Fe4TiSi3 (space group #123) (-2% biaxial strain in the (001) plane) was studied in r2SCAN meta-GGA, where its lattice parameter a equals 3.848 Å, its unit-cell edge length c equals 5.625 Å, its D_calc equals 7.088 g cm⁻³, its nearest-neighbor distance averaged over all atoms equals 2.367 Å, its shortest center-to-vertex distance in the Ti coordination polyhedron equals 2.417 Å and its maximum first-shell bond length around titanium equals 2.417 Å.

Mn2CoPt2Pd3 (space group Amm2) (at 5 GPa) was studied in DFT (PBEsol), where its lattice parameter a equals 3.768 Å, its lattice parameter b equals 7.646 Å, its unit-cell edge length c equals 7.515 Å, its D_calc equals 13.47 g cm⁻³, its nearest-neighbor distance averaged over all atoms equals 2.619 Å and its shortest center-to-vertex distance in the Pd coordination polyhedron equals 2.599 Å.

Within r2SCAN meta-GGA, Ag6GeSO8 (space group #141) (+1% biaxial strain in the (001) plane) is found to have a lattice parameter a of 7.049 Å, a unit-cell edge length c of 18.05 Å, a D_calc of 6.516 g cm⁻³, a nearest-neighbor distance averaged over all atoms of 1.862 Å, a shortest center-to-vertex distance in the Ge coordination polyhedron of 1.768 Å and a maximum first-shell bond length around germanium of 1.768 Å. When unstrained Ag6GeSO8 (I41/amd) is measured, a = 7.149, c = 18.063 Å (diffraction).

Within HSE06 hybrid DFT, wurtzite GaP (space group #186) is found to have a lattice parameter a of 3.848 Å, a unit-cell edge length c of 6.340 Å, a D_calc of 4.113 g cm⁻³, a nearest-neighbor distance averaged over all atoms of 2.361 Å, a shortest center-to-vertex distance in the Ga coordination polyhedron of 2.361 Å and a maximum first-shell bond length around gallium of 2.372 Å. As measured, GaP (P63mc) has a = 3.839, c = 6.34 Å (nanostructure, powder X-ray diffraction). As measured, GaP (cubic -43m, F-43m) has a density of 4130 kg/m³, or 4.13 g/cm³.

Within r2SCAN meta-GGA, MgHgSe2 (space group #160) is found to have a lattice parameter a of 4.303 Å, a unit-cell edge length c of 20.86 Å, a D_calc of 5.702 g cm⁻³ and a nearest-neighbor distance averaged over all atoms of 2.603 Å.

IrBO3 (space group #167) was studied in HSE06 hybrid DFT, where its lattice parameter a equals 4.678 Å, its unit-cell edge length c equals 14.55 Å, its D_calc equals 9.068 g cm⁻³ and its nearest-neighbor distance averaged over all atoms equals 1.509 Å.

MgPt5Pd2 (space group #139) was studied in r2SCAN meta-GGA, where its lattice parameter a equals 3.910 Å, its unit-cell edge length c equals 15.81 Å, its D_calc equals 16.66 g cm⁻³ and its nearest-neighbor distance averaged over all atoms equals 2.758 Å.

Cd3Hg2ZnTe6 (space group Cm) (-3% biaxial strain in the (001) plane) was studied in r2SCAN meta-GGA, where its lattice parameter a equals 19.37 Å, its lattice parameter b equals 4.451 Å, its unit-cell edge length c equals 9.438 Å, its D_calc equals 6.576 g cm⁻³, its nearest-neighbor distance averaged over all atoms equals 2.750 Å and its shortest center-to-vertex distance in the Zn coordination polyhedron equals 2.640 Å.

Within r2SCAN meta-GGA, TaTi3C2Si2 (space group #25) is found to have a lattice parameter a of 3.031 Å, a lattice parameter b of 5.696 Å, a unit-cell edge length c of 6.414 Å, a D_calc of 6.070 g cm⁻³, a nearest-neighbor distance averaged over all atoms of 2.286 Å and a shortest center-to-vertex distance in the Si coordination polyhedron of 2.643 Å.

Within HSE06 hybrid DFT, NaIn4I5 (space group #166) (+2.4% biaxial strain in the (0001) plane) is found to have a lattice parameter a of 4.993 Å, a unit-cell edge length c of 59.00 Å, a D_calc of 4.368 g cm⁻³, a nearest-neighbor distance averaged over all atoms of 3.471 Å, a shortest center-to-vertex distance in the Na coordination polyhedron of 3.355 Å and a maximum first-shell bond length around sodium of 3.355 Å.

Ti2AuAg (space group Pmma) was studied in r2SCAN meta-GGA, where its lattice parameter a equals 4.643 Å, its lattice parameter b equals 4.643 Å, its unit-cell edge length c equals 6.247 Å, its D_calc equals 9.879 g cm⁻³, its nearest-neighbor distance averaged over all atoms equals 2.730 Å and its minimum pair distance r_min around Au sites equals 2.714 Å.

Within r2SCAN meta-GGA, Cd2As3I (space group #15) (+2% biaxial strain in the (010) plane) is found to have a lattice parameter a of 8.695 Å, a lattice parameter b of 9.524 Å, a unit-cell edge length c of 8.213 Å, a D_calc of 5.725 g cm⁻³, a nearest-neighbor distance averaged over all atoms of 2.621 Å and a shortest center-to-vertex distance in the Cd coordination polyhedron of 2.691 Å. Measurements on Cd2As3I (C2/c) find a = 8.436, b = 9.594, c = 7.952 Å (diffraction structure refinement, on the paper's own axes).

Within r2SCAN meta-GGA, TaNbMn2Ni4 (space group #123) (+0.5% uniaxial strain along [001]) is found to have a lattice parameter a of 3.678 Å, a unit-cell edge length c of 7.534 Å, a D_calc of 10.07 g cm⁻³, a nearest-neighbor distance averaged over all atoms of 2.601 Å, a shortest center-to-vertex distance in the Ni coordination polyhedron of 2.601 Å and a maximum first-shell bond length around nickel of 2.642 Å.

CaCePd2As2 (space group #164) was studied in DFT (PBEsol), where its lattice parameter a equals 4.299 Å, its unit-cell edge length c equals 7.603 Å, its D_calc equals 7.409 g cm⁻³ and its nearest-neighbor distance averaged over all atoms equals 2.683 Å.

Within r2SCAN meta-GGA, Ti2NbSiGe5 (space group #5) (at 8 GPa) is found to have a lattice parameter a of 4.815 Å, a lattice parameter b of 8.318 Å, a unit-cell edge length c of 6.660 Å, a D_calc of 7.220 g cm⁻³, a nearest-neighbor distance averaged over all atoms of 2.602 Å and a shortest center-to-vertex distance in the Ge coordination polyhedron of 2.580 Å.

Within HSE06+D3, In5Ga3Te4Se4 (space group #156) (-1.5% biaxial strain in the (0001) plane) is found to have a lattice parameter a of 4.007 Å, a unit-cell edge length c of 34.99 Å, a D_calc of 5.493 g cm⁻³, a nearest-neighbor distance averaged over all atoms of 2.642 Å, a shortest center-to-vertex distance in the Ga coordination polyhedron of 2.539 Å and a maximum first-shell bond length around gallium of 2.648 Å.

Within r2SCAN meta-GGA, Sr2Cu2Al (space group #166) (+1.2% biaxial strain in the (0001) plane) is found to have a lattice parameter a of 4.319 Å, a unit-cell edge length c of 27.82 Å, a D_calc of 3.649 g cm⁻³, a nearest-neighbor distance averaged over all atoms of 2.695 Å, a shortest center-to-vertex distance in the Cu coordination polyhedron of 2.525 Å and a maximum first-shell bond length around copper of 2.615 Å.

Within DFT (PBEsol), VCrFe4Pt18 (space group #139) (remark: not the ground state) is found to have a lattice parameter a of 5.460 Å, a unit-cell edge length c of 23.18 Å, a D_calc of 18.45 g cm⁻³, a nearest-neighbor distance averaged over all atoms of 2.723 Å, a shortest center-to-vertex distance in the Pt coordination polyhedron of 2.719 Å and a maximum first-shell bond length around platinum of 2.751 Å.

Within r2SCAN meta-GGA, ScAgSn2Se4 (space group #2) (P2/m order) is found to have a lattice parameter a of 4.077 Å, a lattice parameter b of 7.093 Å, a unit-cell edge length c of 7.192 Å, a D_calc of 5.973 g cm⁻³ and a nearest-neighbor distance averaged over all atoms of 2.831 Å.

Within r2SCAN meta-GGA, ZrNiSi3 (space group #65) is found to have a lattice parameter a of 3.890 Å, a lattice parameter b of 20.22 Å, a unit-cell edge length c of 3.800 Å, a D_calc of 5.203 g cm⁻³, a nearest-neighbor distance averaged over all atoms of 2.330 Å and a shortest center-to-vertex distance in the Si coordination polyhedron of 2.166 Å.

Within r2SCAN meta-GGA, Ag2Al (space group C2/c) is found to have a lattice parameter a of 8.540 Å, a lattice parameter b of 5.014 Å, a unit-cell edge length c of 5.476 Å, a D_calc of 8.162 g cm⁻³, a nearest-neighbor distance averaged over all atoms of 2.788 Å and a lattice angle β of the conventional cell of 122.6 deg. Measurements on Ag2Al (Mg type (hP2), P63/mmc) find a density of 8.12 g/cm³.

Within HSE06 hybrid DFT, K2TiBr4I2 (space group #12) (at 6 GPa) is found to have a lattice parameter a of 12.56 Å, a lattice parameter b of 6.898 Å, a unit-cell edge length c of 6.970 Å, a D_calc of 4.648 g cm⁻³, a nearest-neighbor distance averaged over all atoms of 2.681 Å and a shortest center-to-vertex distance in the I coordination polyhedron of 2.693 Å.

Within r2SCAN meta-GGA, V2CrMo3Mn6 (space group I4mm) (at 4.5 GPa) is found to have a lattice parameter a of 4.039 Å, a unit-cell edge length c of 17.79 Å, a D_calc of 8.827 g cm⁻³, a nearest-neighbor distance averaged over all atoms of 2.458 Å, a shortest center-to-vertex distance in the Mn coordination polyhedron of 2.418 Å and a maximum first-shell bond length around manganese of 2.856 Å.

PI5 (space group #129) was studied in r²SCAN+D3(BJ), where its lattice parameter a equals 8.328 Å, its unit-cell edge length c equals 6.915 Å, its D_calc equals 4.609 g cm⁻³, its nearest-neighbor distance averaged over all atoms equals 2.597 Å, its shortest center-to-vertex distance in the I coordination polyhedron equals 2.423 Å and its maximum first-shell bond length around iodine equals 2.684 Å.

Ni8As2P (space group #12) (-0.8% biaxial strain in the (001) plane) was studied in r2SCAN meta-GGA, where its lattice parameter a equals 12.67 Å, its lattice parameter b equals 3.724 Å, its unit-cell edge length c equals 5.774 Å, its D_calc equals 8.692 g cm⁻³, its nearest-neighbor distance averaged over all atoms equals 2.280 Å and its shortest center-to-vertex distance in the P coordination polyhedron equals 2.231 Å.

Within r2SCAN meta-GGA, MoCrGaC (space group P-3m1) is found to have a lattice parameter a of 2.938 Å, a unit-cell edge length c of 12.88 Å, a D_calc of 7.919 g cm⁻³ and a nearest-neighbor distance averaged over all atoms of 2.189 Å.

YSn3 (space group Cmcm) (at 2 GPa) was studied in r2SCAN meta-GGA, where its lattice parameter a equals 4.360 Å, its lattice parameter b equals 22.01 Å, its unit-cell edge length c equals 4.329 Å, its D_calc equals 7.117 g cm⁻³, its nearest-neighbor distance averaged over all atoms equals 2.955 Å and its mean radius of the first coordination shell around the tin site equals 3.062 Å.

wurtzite-stannite Cu2ZnGeSe4 (+1.6% biaxial strain in the (100) plane) was studied in r2SCAN meta-GGA, where its lattice parameter a equals 7.746 Å, its lattice parameter b equals 6.943 Å, its unit-cell edge length c equals 6.607 Å, its D_calc equals 5.430 g cm⁻³, its nearest-neighbor distance averaged over all atoms equals 2.417 Å and its shortest center-to-vertex distance in the Cu coordination polyhedron equals 2.413 Å. When unstrained Cu2ZnGeSe4 (tetragonal) is measured, the density is 5.54 g/cm³.

Within HSE06+D3, CO2 (space group #136) (at 1 GPa) (remark: doubtful: two programs disagree under rVV10) is found to have a lattice parameter a of 4.186 Å and a ΔV/V of -9.242 %.

SrAuAs (space group #187) (at 1.5 GPa) was studied in r2SCAN meta-GGA, where its lattice parameter a equals 4.457 Å, its unit-cell edge length c equals 12.69 Å, its D_calc equals 8.201 g cm⁻³, its nearest-neighbor distance averaged over all atoms equals 2.818 Å, its shortest center-to-vertex distance in the Sr coordination polyhedron equals 3.303 Å and its maximum first-shell bond length around strontium equals 3.368 Å.

Rh4CuAl5 (space group #123) (+1.2% biaxial strain in the (001) plane) was studied in r2SCAN meta-GGA, where its lattice parameter a equals 3.000 Å, its unit-cell edge length c equals 14.81 Å, its D_calc equals 7.598 g cm⁻³, its nearest-neighbor distance averaged over all atoms equals 2.585 Å, its shortest center-to-vertex distance in the Rh coordination polyhedron equals 2.585 Å and its maximum first-shell bond length around rhodium equals 2.596 Å.

S (space group #221) (at 1.5 GPa) was studied in r2SCAN meta-GGA, where its lattice parameter a equals 2.554 Å, its D_calc equals 3.194 g cm⁻³, its nearest-neighbor distance averaged over all atoms equals 2.554 Å and its average of the 6 shortest interatomic distances from the S site equals 2.554 Å. Measurements on S (octahedral (orthorhombic), Fddd) at ambient pressure find a density of 2.07 g/cm³ (273 K).